Calculated properties

According to DFT (PBE), chalcopyrite AgInTe2 has an average volume per atom of 35.0 Å³ per atom. As measured, it has a volume of 33.02 Å³/atom (diffraction).
According to revPBE, full-Heusler Ru2HfSn has an average volume per atom of 17.0 Å³ per atom.